First-principles data

DFT-PBE run on WZrNb2Ta2N6 (No. 174) finished: density = 10.76 g/cm³, mean distance to the nearest neighbour = 2.090 Å, lattice constant a = 5.248 Å, lattice constant c = 5.869 Å, mean distance from the Zr site to its 6 nearest neighbours = 2.225 Å
PET-MAD-S 1.6 (machine-learned potential) run on YInN2 (R-3m) finished: bulk modulus = 185 GPa
DFT-PBEsol run on TiCaAsCl (No. 25) (remark: doubtful) finished: density of states within about 0.2 eV of the Fermi level = 0.560 states/eV per atom, mean Fermi velocity = 2.549 10⁵ m/s, largest spin moment on one atom = 1.218 μB
Stillinger-Weber (force field) run on Zn10SSe8Te (Cm), -2% biaxial strain in the (001) plane finished: energy relative to the unstrained cell = 7.218 meV/atom, mean in-plane stress, positive in tension = -2.561 GPa
DFT (LDA) run on γ-tin nitride, external pressure of 6 GPa (remark: doubtful) finished: hole mass (harmonic mean over directions) = 0.819 m_e
MACE-MPA-0 (machine-learned potential) run on GaScY2O6 (No. 146) finished: shear modulus (Hill average) = 62.23 GPa, Young's modulus (Hill average) = 164.7 GPa, elastic constant C11 = 267.9 GPa, elastic constant C12 = 136.0 GPa, elastic constant C13 = 102.3 GPa, elastic constant C33 = 204.8 GPa
DFT-PBE run on WMoO5 (No. 38) finished: net magnetic moment = 0.14 μB/atom
DFT-PBE run on TiO2 (titanium dioxide) (No. 152), under uniaxial strain of -0.5% in the [0001] direction finished: mean transverse strain = 0.219 %
DFT-PBEsol run on CoCu (P-6m2) finished: volume = 10.9 Å³/atom
r²SCAN+rVV10 run on ordered In0.5Ga0.5S0.5Se0.5 (No. 187) finished: mean electron effective mass = 0.17 m_e
DFT-PBEsol run on Fe2ReSi (No. 225) (remark: without LO-TO splitting) finished: highest zone-center phonon frequency = 302 cm-1
revPBE run on ZrWSn2Se4S4 (C2/m), -0.75% biaxial strain in the (100) plane finished: volume = 27.1 Å³/atom
PET-OMAD-S (machine-learned potential) run on ordered Hg0.5Cd0.5S0.75Se0.25 (No. 156) (remark: without LO-TO splitting) finished: highest zone-center phonon frequency = 280 cm-1
DFT-PBEsol run on SrZrO3 (Cmcm), -1.5% biaxial strain in the (001) plane finished: volume = 13.5 Å³/atom; vs experimental value: unstrained SrZrO3 (Pnma): volume = 13.79 Å³/atom (diffraction)
DFT-r2SCAN run on Hf3AlC2 (P63/mmc), on the lattice of Ti3AlC2 finished: bulk modulus = 324 GPa
rev-vdW-DF2 run on Ge2Si9C (P3m1) finished: volume = 19.3 Å³/atom
PBE+rVV10L run on ordered NiSi0.25Ge0.75 (No. 8) finished: density of states within about 0.2 eV of the Fermi level = 0.362 states/eV per atom
PET-OMat-S (machine-learned potential) run on TaZrC2 (No. 166) finished: volume = 12.1 Å³/atom
DFT-r2SCAN run on Al4NPAs2 (No. 160) finished: volume = 18.9 Å³/atom
DFT-PBEsol run on ordered Ga0.5Al0.5P0.5As0.5 (No. 156) (remark: without LO-TO splitting) finished: highest zone-center phonon frequency = 427 cm-1
SevenNet-0 (machine-learned potential) run on CuPt-ordered InGaSb2 (R3m), +1.2% uniaxial strain along [0001] finished: energy relative to the unstrained cell = 0.609 meV/atom, uniaxial stress, positive in tension = 0.481 GPa
TPSS run on Mg2SSe (P3m1) (remark: doubtful: it includes the strain energy of another functional's geometry) finished: formation energy = -1.41 eV/atom
DFT-PBEsol run on CaCuO2 (P4/mmm) finished: formation energy = -1.88 eV/atom
DFT-HSE06 run on kesterite ZnCu2GeTe4, (001) in-plane biaxial strain of +1.6% finished: calculated smallest direct gap = 0.583 eV